Calculated properties

compound, symmetry, case, theory, remark, result, measured
La2Pd2AsPO2(101) surface, "P4mm, #99", terminated by La over PdO and As, r²SCAN, -, vacuum work function 2.85 eV, -
bixbyite Sc2O3, -, Na interstitial, DD-RSH-CAM, further charges may be stable, (0/+) CTL above the VBM 6.11 eV; donor ionization energy (0/+) 1.17 eV, -
anatase (TiO2), -, N–N complex (N_O–N_O), r²SCAN, a level of N_O–N_O may be missing, binding energy of the complex (positive means attraction) for N_O^{-} + N_O^{5+} ⇌ (N_O–N_O)^{4+} 4.30 eV; binding energy of the complex (positive means attraction) for N_O^{-} + N_O^{-} ⇌ (N_O–N_O)^{2-} -0.07 eV, -
SiP2S6, "R3, #146", -, r2SCAN+rVV10, -, vertical distance between the top and bottom atoms of a layer 3.09 Å; relaxation strain of the exfoliated layer 0.2 %; repeat distance per layer in the bulk 6.32 Å; distance of closest approach between atoms of different layers 3.71 Å, -
ordered BeGe0.5Si0.5P2, "I-4, #82", "neutral vacant Ge site, Ge-rich", r²SCAN, ends as P on Ge's site beside a vacancy of P, change in total magnetic moment 0.0 μ_B, -
NiAs-type AlP(10-10) surface, -, terminated by P over 2 Al, r²SCAN, -, "surface relaxation Δz of the outer P atoms (relative to the slab center, outward positive) 0.06 Å", -
C26H28CdN4O8, P-1, "(10-1) surface, ending in H (out of HO) over H (out of CH3), C, CH, C (out of CH), H (out of CH), C, CH2 (out of CH3), O, H, CH, O (out of HO) and CH4N", r2SCAN+rVV10, -, surface energy σ 0.14 J m⁻², -
bulk 2H-MoS2, -, "C diffusing interstitially, net charge 0", CCSD(T) embedded in RPA+, "The program warned of gap_may_close; The region's orbitals weren't clearly set apart from the rest in both structures, so the two regions may not be alike; The program warned of embedding_orbital_count_uncertain and gap_may_close; this method missed its lab check", migration barrier in the (0 0 1) plane 2.03 eV, -
Ca3SbBO3, "P63/mmc, #194", Sb-site Te, r2SCAN with HSE06 band edges, -, number of unpaired electrons in the +1 charge state 0.00; number of unpaired electrons in the 0 charge state 1, -
beta-Si3N4, -, C–Mg complex (C_N–Mg_Si), HSE, C_N–Mg_Si can rearrange into a lower defect, binding energy of the complex (positive means attraction) for EF at midgap -1.55 eV; binding energy of the complex (positive means attraction) for EF at the CBM -2.06 eV; binding energy of the complex (positive means attraction) for neutral pair from neutral constituents 1.64 eV, -
C7H9CuMo3N5O10, "P21/m, #11", -, HSE, -, calculated bandgap in the monolayer limit 3.09 eV, -
SrZn2P2(10-11) surface, "P-3m1, #164", "terminated by Zn over P, from the bulk band edges", r²SCAN, -, electron affinity (EA) 2.60 eV, -
rhombohedral LaAlO3, -, "Al self-interstitial, in the growth that favours it most", r2SCAN with HSE06 band edges, further charges may be stable, defect formation energy at the valence band maximum (q = +3) -4.07 eV, -
rock-salt CaS, Fm-3m, -, r²SCAN, -, mean atomic volume 23.1 A^3/atom, volume = 23.03 Å³/atom (diffraction)
sapphire (Al2O3), -, La–H complex (La_Al–H_i), HSE, the host may rearrange around La_Al–H_i(+3); shallow levels aren't counted, max. stable charge state 3 e, -
ordered ZnTe0.125Se0.875, "F-43m, #216", "Se-on-Zn antisite defect, site 16e at 0.13 0.13 0.13", HSE, further charges may be stable, luminescence band width at room temperature for capture of an electron by the defect with charge +1 0.43 eV, -
ordered InAs0.5P0.5, "I-42d, #122", H interstitial, DD-RSH-CAM, -, (0/+) CTL above the VBM 0.97 eV; donor ionization energy (0/+) 0.00 eV, -
SrTaF7, P21/m, "Ta on Sr's site, in the growth that favours it most", r2SCAN with HSE06 band edges, further charges may be stable, defect formation energy at the valence band maximum (q = +4) -14.11 eV; defect formation energy at the valence band maximum (q = +3) -14.56 eV; defect formation energy at the valence band maximum (q = +2) -9.32 eV; defect formation energy at the valence band maximum (q = +1) -3.12 eV, -
Sc11Nb3O24, "P1, #1", H interstitial, r2SCAN with HSE06 band edges, -, (-/+) CTL above the VBM 3.67 eV; (-/+) CTL below the CBM 1.13 eV, -
epsilon-Cu3Sn(130) surface, "Cmcm, #63", "terminated by Cu (out of Cu2Sn2) over CuSn (out of Cu3Sn), a half-occupied layer of Cu, a half-occupied layer of Cu2Sn2, Cu2Sn (out of Cu3Sn) and 4 Cu", r²SCAN, -, vacuum work function 4.45 eV, -
CuP10, P-1, "C on P's site, site 2i at 0.17 0.13 0.01", r2SCAN+rVV10 with HSE06 band edges, -, number of unpaired electrons in the 0 charge state 1; number of unpaired electrons in the -1 charge state 0.00, -
Zr8Si(110) surface, "I4/mmm, #139", terminated by Zr over 2 Zr, r²SCAN, -, vacuum work function 3.99 eV, -
Heusler ScPd2Al(111) surface, "Fm-3m, #225", terminated by Pd over Al, r²SCAN, -, vacuum work function 4.32 eV, -
BaP10(010) surface, "Cmc21, #36", "terminated by BaP over 2 P, from the bulk band edges", r²SCAN, -, valence band maximum below the vacuum level 4.29 eV, -
SrGa2As2, "P2/m, #10", "As-site C, site 2n at 0.24 0.5 0.02, in the growth that favours it most", r2SCAN with HSE06 band edges, -, defect formation energy at the valence band maximum (q = 0) 2.17 eV; defect formation energy at the valence band maximum (q = -1) 2.19 eV, -
Au2InGa2(10-11) surface, "P63/mmc, #194", terminated by InGa over Au, r²SCAN, -, vacuum work function 4.22 eV, -
Y3Si5ON9(010) surface, "Pbcm, #57", "terminated by Y over 2 N (out of SiON2) and 2 Y, from the bulk band edges", HSE, -, electron affinity (EA) 0.40 eV, -
ordered W0.5Mo0.5Se2, "Cmm2, #35", "W-site Ni, in the growth that favours it most", r2SCAN+rVV10 with HSE06 band edges, further charges may be stable, defect formation energy with EF halfway between the VBM and CBM 2.19 eV, -
NdB3O6, C2/c, "Mg on Nd's site, in the growth that favours it most", r2SCAN with HSE06 band edges, further charges may be stable, defect formation energy with EF halfway between the VBM and CBM 0.95 eV, -
SrSn2O3, Pcca, "neutral Sn vacancy, Sn-rich", r2SCAN+rVV10, -, formation energy E_f 3.37 eV, -
AlB2-type CrB2, P6/mmm, "(0001) surface, ending in half a plane of Cr over 2 B", r²SCAN, -, atom-projected moment m of the Cr atoms closest to the surface 2.61 μ_B, -
ordered BeGeAs0.5P1.5, "C2, #5", vacant As site, r2SCAN with HSE06 band edges, -, number of unpaired electrons in the +1 charge state 0.00; number of unpaired electrons in the 0 charge state 1; number of unpaired electrons in the -1 charge state 0.00, -